Computed values

crystal  symmetry  system  experiment  method  remark  result
ordered MoSe0.5S1.5  -  atomically thin sheet, uniaxial strain ε_xx = -1.2%, x ∥ shortest lattice vector  -  GFN1-xTB (tight binding)  -  orientationally averaged effective hole mass (harmonic average) 1.368 m_e; energy difference ΔE with respect to the unstrained lattice 1.123 meV atom⁻¹; uniaxial stress (tension positive) -0.974 N/m
monoclinic ordered Ge1.5Si1.5N4  Pm  under uniaxial strain of -3% in the [001] direction  -  GGA-PBE  -  m_e* 0.38 m_e
tetragonal Ir-Rh-Ni-Al compound Ir2RhNiAl4  P4mm  (001) in-plane biaxial strain of +2.25%, no out-of-plane cell relaxation  -  SevenNet-0 (machine-learned potential)  -  energy difference ΔE with respect to the unstrained lattice 15.41 meV atom⁻¹; average in-plane stress (σ_xx + σ_yy)/2 (tensile > 0) 7.759 GPa
trigonal copper cadmium tin oxide Cu2CdSnO4  P-3m1  -  -  GGA-PBEsol  -  magnetic moment 0.07 μB/atom
trigonal Mg2PBr  P3m1  (0001) in-plane biaxial strain of -3.6%, no out-of-plane cell relaxation  -  GGA-PBE  -  mean nearest-neighbour (NN) spacing 2.530 Å; smallest first-neighbour distance of phosphorus 2.477 Å; longest P bond length in the first coordination shell 2.572 Å
Ti4AlSiC2  Pm  at 20 GPa  -  GGA-PBEsol  -  longest C bond length in the first coordination shell 2.046 Å; relative volume change -9.855 %
rhombohedral tantalum sulfide TaS2  R-3m  -  TaS2 (Fmm2): volume 35.06 Å³/atom (diffraction)  PBE+D3(BJ)  -  cell volume per atom 19.0 Å³/atom
hexagonal scandium gallium oxide ScGaO3  P63/mmc  under uniaxial strain of +1% in the [0001] direction  -  GGA-PBEsol  -  energy difference ΔE with respect to the unstrained lattice 0.581 meV atom⁻¹; uniaxial tensile stress (negative in compression) 1.901 GPa
Sn2S3Se  P3m1  -1% biaxial strain in the (0001) plane  -  PBEsol+D3(BJ)  -  theoretical energy gap 0.70 eV
monoclinic tin zinc oxide SnZnO2  C2/m  -  -  rev-vdW-DF2  doubtful  orientationally averaged effective hole mass (harmonic average) 1.665 m_e
alpha-Fe  -  6 GPa  Fe (Im-3m) at ambient pressure: volume 11.78 Å³/atom (diffraction)  PET-OMat-S (machine-learned potential)  -  cell volume per atom 10.8 Å³/atom
HfSiC2  P63mc  -  -  PET-MAD-S 1.6 (machine-learned potential)  -  B_0 161 GPa
trigonal WReSSe3  P3m1  -  -  PBE+D3(BJ)  -  E_form -0.42 eV per atom
B4C3  R-3m  -  -  RPBE  doubtful: it includes the strain energy of another functional's geometry  E_form 0.23 eV per atom
tetragonal ordered Ge0.5Sn0.5O  P4mm  -  -  rev-vdW-DF2  -  density 5.791 g/cm3; mean nearest-neighbour (NN) spacing 2.136 Å; a 3.724 Å; lattice parameter c 4.618 Å; mean distance between the germanium site and the 4 closest atoms 2.106 Å
LiLaPbP2  Pmmm  -  -  GGA-PBEsol  -  cell volume per atom 21.3 Å³/atom
rhombohedral ordered MgSn0.5Ge0.5O3  R3  -  -  GGA-PBEsol  -  E_form -2.19 eV per atom
triclinic ordered Na0.25Li0.75FeO2  P-1  -  -  PBE+U  -  cell volume per atom 9.8 Å³/atom
hexagonal Be2GaN2Cl  P-6m2  -  -  MS2  -  m_e* 0.69 m_e
14H-SiC  -  2.5 GPa  -  GGA-PBEsol  -  relative volume change -1.094 %
orthorhombic ordered Ba0.5Ca0.5PdSi  Pmm2  -  -  GGA-PBEsol  -  cell volume per atom 23.1 Å³/atom
SnO  -  sheet, -0.8% biaxial strain in its plane  -  GGA-PBE  -  ionization potential 5.38 eV
anduoite (RuAs2)  -  -  volume 16.61 Å³/atom (diffraction)  LDA  -  cell volume per atom 16.6 Å³/atom
orthorhombic Co-Pt-Al compound CoPtAl2  Pmc21  at the lattice parameters of CoNiAl2  -  GGA-PBEsol  -  density of states within about 0.2 eV of the Fermi energy 0.533 states/eV per atom
trigonal GeBi2Sb2Te7  P3m1  (0001) in-plane biaxial strain of +1%  -  rev-vdW-DF2  -  ε_zz (z normal to the (0001) plane) -1.119 %
rhombohedral GaBSb2  R3m  at the lattice parameters of InBSb2  -  GGA-PBE  doubtful  density of states within about 0.2 eV of the Fermi energy 0.096 states/eV per atom
tetragonal Re-Ga compound ReGa3  P42/mnm  -  -  r²SCAN  -  cell volume per atom 18.4 Å³/atom
rhombohedral magnesium iridium arsenide MgIrAs2  R3m  3 GPa  -  GGA-PBE  -  relative volume change -3.869 %
GeC2O6  C222  -  -  r²SCAN  -  m_e* 0.67 m_e
orthorhombic tin cadmium oxide Sn3CdO4  Amm2  -  -  PBE+D3(BJ)  -  density 6.428 g/cm3; mean nearest-neighbour (NN) spacing 2.192 Å; a 3.963 Å; b-axis length 7.503 Å; lattice parameter c 9.254 Å; mean distance between the cadmium site and the 4 closest atoms 2.280 Å
monoclinic Br2Cl3F3  Cm  (001) in-plane biaxial strain of +2.25%  -  PBE+D3(BJ)  -  cell volume per atom 24.0 Å³/atom
monoclinic ordered Ga0.5Al0.5Sb  Cm  under uniaxial strain of +2.4% in the [100] direction  -  GGA-PBEsol  doubtful  m_e* 0.04 m_e